Simulation summary

[DFT (PBE)] BaMgNa2O8P2 in #147, -2.25% biaxial strain in the (0001) plane: cell volume per atom = 12 Å³ per atom [expt.: unstrained BaMgNa2O8P2 (P-3): volume = 12.17 Å³/atom (diffraction)]
[AM05] gamma-molybdenum monocarbide: cell volume per atom = 10 Å³ per atom